First-principles data

With r2SCAN+D3(BJ), we obtain for H4GeNCl3 (R3, no. 146) (under 2 GPa pressure) (remark: without LO-TO splitting) a top zone-centre optical mode of 3407 cm^-1. Calculations on BeZn3Te4 (P-43m, no. 215) with PBEsol+D3(BJ) (remark: without LO-TO splitting) yield a top zone-centre optical mode of 453 cm^-1. With PBEsol, we obtain for TaNbWMo (P4mm) (remark: without LO-TO splitting) a top zone-centre optical mode of 261 cm^-1. With PET-MAD-S 1.6 (machine-learned potential), we obtain for InAl3P2SbAs (Amm2, no. 38) (under 4.5 GPa pressure) (remark: without LO-TO splitting) a top zone-centre optical mode of 426 cm^-1. Calculations on Na2NiZnO4 (P2/m, no. 10) with PBEsol (remark: without LO-TO splitting) yield a top zone-centre optical mode of 534 cm^-1. Calculations on WMoRhAg (Pmmm, no. 47) with r2SCAN (remark: without LO-TO splitting) yield a top zone-centre optical mode of 224 cm^-1. With HSE06, we obtain for Ta3PdZn2 (P4/mmm) (remark: without LO-TO splitting) a top zone-centre optical mode of 229 cm^-1. With HSE06, we obtain for AlIn3N2PAs (P1, no. 1) (uniaxially strained by -2% along [001]) (remark: without LO-TO splitting) a top zone-centre optical mode of 666 cm^-1. Calculations on Mg2SeTe (I-42d, no. 122) (-1.2% biaxial strain parallel to (001)) with r2SCAN (remark: without LO-TO splitting) yield a top zone-centre optical mode of 311 cm^-1. Calculations on Hf2C (P-31m, no. 162) with PBEsol (remark: without LO-TO splitting) yield a top zone-centre optical mode of 577 cm^-1. Calculations on MgHf3N4 (Pm-3m, no. 221) (applied [001]–[110] shear of +2.4%) with HSE06 (remark: without LO-TO splitting) yield a top zone-centre optical mode of 561 cm^-1. Calculations on NaMoAl2F6 (Fm-3m, no. 225) (lattice fixed to that of NaMoTl2F6) with HISS (remark: without LO-TO splitting) yield a top zone-centre optical mode of 538 cm^-1. Calculations on D022 VNi3 (I4/mmm) with HSEsol (remark: without LO-TO splitting) yield a top zone-centre optical mode of 296 cm^-1. Calculations on Ga2O3 (Pbcn) (+2% uniaxial strain along [001], other dimensions held) with HSE06 (remark: without LO-TO splitting) yield a top zone-centre optical mode of 711 cm^-1. When unstrained Ga2O3 (beta (monoclinic), C2/m) is measured, the highest zone-centre phonon is 766.2 cm⁻¹ (single crystal, Raman spectroscopy). With r2SCAN, we obtain for Cs2CaI4 (I4/mmm, no. 139) (biaxially strained by +1.6% in the (001) plane, cell otherwise fixed) (remark: without LO-TO splitting) a top zone-centre optical mode of 167 cm^-1. Calculations on GePb2Te3 (P-3m1, no. 164) with PET-OMAD-S (machine-learned potential) (remark: without LO-TO splitting) yield a top zone-centre optical mode of 138 cm^-1. Calculations on Pd3Cu (Pmm2, no. 25) with r2SCAN (remark: without LO-TO splitting) yield a top zone-centre optical mode of 227 cm^-1. With r2SCAN, we obtain for Ti2NiPdGa2 (P-6m2) (at 12 GPa) (remark: without LO-TO splitting) a top zone-centre optical mode of 345 cm^-1. Calculations on TaIrCo (P63/mmc, no. 194) with optB88-vdW (remark: without LO-TO splitting) yield a top zone-centre optical mode of 234 cm^-1. Calculations on PbAl2S4 (I422) with HISS (remark: without LO-TO splitting) yield a top zone-centre optical mode of 527 cm^-1. With PBEsol, we obtain for TiPdNiSn (F-43m, no. 216) (remark: without LO-TO splitting) a top zone-centre optical mode of 194 cm^-1. Calculations on In3Al2P3Sb2 (R3m) (+2.25% shear strain between [11-20] and [0001]) with SevenNet-0 (machine-learned potential) (remark: without LO-TO splitting) yield a top zone-centre optical mode of 399 cm^-1. Calculations on AlVO4 (P2/c) with PBEsol (remark: without LO-TO splitting) yield a top zone-centre optical mode of 835 cm^-1. Calculations on AsSeCl (P3m1, no. 156) (-1.5% biaxial strain parallel to (0001)) with HSE06+D3 (remark: without LO-TO splitting) yield a top zone-centre optical mode of 299 cm^-1. Calculations on SrVF6 (R-3m, no. 166) (+2% biaxial strain parallel to (11-20)) with SevenNet-l3i5+D3(BJ) (machine-learned potential) (remark: without LO-TO splitting) yield a top zone-centre optical mode of 576 cm^-1. With r2SCAN, we obtain for Ge2Si7C (R3m, no. 160) (remark: without LO-TO splitting) a top zone-centre optical mode of 746 cm^-1. With HSE06+D3(BJ), we obtain for 1T-palladium disulfide (remark: without LO-TO splitting) a top zone-centre optical mode of 357 cm^-1. Experiment gives PdS2 (Pbca) a highest zone-centre phonon of 482 cm⁻¹ (film, 10 nm, polarized Raman). With CHGNet 0.3.0+D3(BJ) (machine-learned potential), we obtain for Te2Se (P63mc, no. 186) (under 1.5 GPa pressure) (remark: without LO-TO splitting) a top zone-centre optical mode of 164 cm^-1. Calculations on Ag2InAlSe4 (I-4) with PBEsol (remark: without LO-TO splitting) yield a top zone-centre optical mode of 339 cm^-1. With HSE12s, we obtain for ZrVBi (I4/mmm, no. 139) (remark: without LO-TO splitting) a top zone-centre optical mode of 263 cm^-1. Calculations on NaLi2MoF6 (R-3, no. 148) (uniaxially strained by +1.5% along [0001]) with HSE06 (remark: without LO-TO splitting) yield a top zone-centre optical mode of 531 cm^-1. Calculations on YTlSe2 (R-3m) with r2SCAN (remark: without LO-TO splitting) yield a top zone-centre optical mode of 198 cm^-1.